DFT results

NbW2RuO8 in Cmmm, #65 / PBE / calculated band gap 0.00 eV
dialuminium titanium pentaoxide in Cmc21, #36, ε_[010] = +3%, uniaxial / optB88-vdW / calculated band gap 3.26 eV
laffittite (AgHgAsS3), -1.5% (001) biaxial strain / LDA / calculated band gap 1.16 eV [measured: unstrained AgHgAsS3 (Cc): optical gap 1.9 eV (at an unstated temperature)]
SnGeTe2 in R-3m / PBE / calculated band gap 0.25 eV
cubic PbHfO3 in Pm-3m / HSE03 / calculated band gap 3.34 eV [measured: PbHfO3 (perovskite, Pbam): band gap 3.4 eV (optical measurement)]
SrPbF4 in R-3m, #166, -2% (0001) biaxial strain / PBE / calculated band gap 4.55 eV
In6PAs3Sb2 in P3m1, #156 / PBE+D3 / calculated band gap 0.00 eV
YInN2 in R-3m / GW (G0W0 from PBE) / calculated band gap 2.05 eV